DFT (r2SCAN) gives A15 Nb3Pt (Pm-3n) a shear modulus μ of 88 GPa and a tensile modulus of 232 GPa.
DFT (r2SCAN) predicts that Cs2RbCeCl6 (Fm-3m, No. 225) has a net magnetization of 0.10 μ_B/atom.
PBE+U predicts that La3Mn2Fe3O12 (R3, No. 146) has a theoretical direct gap Eg^dir of 1.36 eV.
GW (G0W0 from r2SCAN) gives lithium tetrafluoroborate (Cmcm, No. 63) a theoretical bandgap energy of 14.57 eV.
DFT (r2SCAN) gives AcSbTe (Pnma) a net magnetization of 0.00 μ_B/atom.
PBEsol+DMFT at 600 K with a fixed double counting, paramagnetic predicts that Ni4PtAu (P4/mmm) (double counting: fixed, kelvin: 600) has a DMFT gap in the paramagnetic phase of 0.0 eV, a DMFT mass enhancement of 2.0, a linear specific-heat coefficient γ (DMFT, per f.u.) of 64.5 mJ/(mol K²), a largest dynamically screened local magnetic moment along a single axis in the paramagnetic phase (DMFT) of 0.4 Bohr magnetons and a largest equal-time local moment ⟨m_z²⟩^(1/2) from dynamical mean-field theory (DMFT) of 1.05 Bohr magnetons.
DFT (r2SCAN) gives Li3Mn2Sn2S8 (P2, No. 3) a calculated density of 3.01 g cm⁻³, an E_hull (compound itself excluded from the hull) of 79 meV per atom and a cohesive energy of 3.67 eV per atom.
r2SCAN+U predicts that CrRuF6 (R-3) has a max. atomic moment of 2.43 Bohr magnetons, a magnetic polarization J of 0.24 T and an energy of the lowest non-ferromagnetic order relative to the ferromagnetic state of -30.2 meV per magnetic atom.
r2SCAN+rVV10 predicts that InSiSe3 (P2_1/c, No. 14) has a calculated density of 5.00 g cm⁻³, an E_hull (compound itself excluded from the hull) of 61 meV per atom and a cohesive energy of 3.67 eV per atom.
DFT (PBE) gives sodium aluminate (Pna2_1, No. 33) a theoretical bandgap energy of 3.81 eV.
DFT (r2SCAN) predicts that TmPtZn4 (P6_3/mmc, No. 194) has a formation enthalpy of -0.59 eV per atom.
r2SCAN+rVV10 gives K2CaY2Se5 (R3m, No. 160) an average volume per atom of 28.3 A^3/atom.
DFT (r2SCAN) predicts that CrTiTe2 (P-3m1, No. 164) has a formation enthalpy of -0.54 eV per atom.
DFT (PBE) predicts that EuPd3Si2 (P6/mmm, No. 191) has a net magnetization of 1.19 μ_B/atom.
As measured, CaMn2O4 (Pbcm) has an ordered moment of 3.6 μB (orthorhombic, for Mn, 4.2 K). r2SCAN+U predicts that CaMn2O4 marokite has a max. atomic moment of 3.30 Bohr magnetons, a magnetic polarization J of 0.00 T and an energy of the lowest non-ferromagnetic order relative to the ferromagnetic state of -33 meV per magnetic atom.
DFT (PBE) gives LaOSe (I4/mmm, No. 139) an average volume per atom of 22.6 A^3/atom.
DFT (r2SCAN) gives BaMg3Se4 (P-3m1, No. 164) (remark: the crystal is unstable) a reaction energy ΔE_rxn for decomposition releasing Se(s) of 2.60 eV per Se atom.
G0W0 from r2SCAN, before the exciton gives K2Li14Zr3O14 (Immm, No. 71) a theoretical Eg (G0W0, no excitonic correction) of 7.20 eV.
r2SCAN+U+rVV10 gives Mn3O5 (C2/c, No. 15) a max. atomic moment of 3.32 Bohr magnetons, a magnetic polarization J of 1.58 T, a magnitude of the spin polarization at the Fermi level of 100 % and an energy of the lowest non-ferromagnetic order relative to the ferromagnetic state of 27 meV per magnetic atom.
In experiments on NaZnSb (P4/nmm), the volume is 24.61 Å³/atom (diffraction). hybrid DFT (HSE06) gives sodium zinc antimonide (P4/nmm, No. 129) an average volume per atom of 24.6 A^3/atom.
hybrid DFT (HSE06) predicts that Cs2RbHgF6 (Fm-3m) has a theoretical bandgap energy of 1.05 eV.
DFT (r2SCAN) gives Rb2WO4 (C2/m) a net magnetization of 0.00 μ_B/atom.
hybrid DFT (HSE06) gives SbAs2Te3I3 (C2/m, No. 12) a theoretical direct gap Eg^dir of 1.22 eV.
DFT (r2SCAN) gives half-Heusler CoMnTe a formation enthalpy of -0.15 eV per atom.
DFT (r2SCAN) predicts that Y2RuPd3Si4 (P-4m2, No. 115) has an average volume per atom of 16.7 A^3/atom.
DFT (PBE) predicts that Li6AlSi (R-3m, No. 166) has an average volume per atom of 15.5 A^3/atom.
DFT (r2SCAN) gives CaFe2Se4 (P4/nbm, No. 125) a formation enthalpy of -0.90 eV per atom.
As measured, KSbSe2 (P-1) has a volume of 30.48 Å³/atom (diffraction). HSEsol gives KSbSe2 (P-1, No. 2) an average volume per atom of 30.4 A^3/atom.
DFT (PBE) gives neodymium dioxide (Pa-3, No. 205) a formation enthalpy of -2.40 eV per atom.
r2SCAN+D4 predicts that (S4N4)(SF2)4 (I-4) has a theoretical bandgap energy of 1.43 eV.
DFT (r2SCAN) gives PaAs (Fm-3m, No. 225) a net magnetization of 0.00 μ_B/atom.
r2SCAN+U gives Cr2O2(TeO3) (Ama2, No. 40) a calculated density of 5.19 g cm⁻³ and an E_hull (compound itself excluded from the hull) of 182 meV per atom.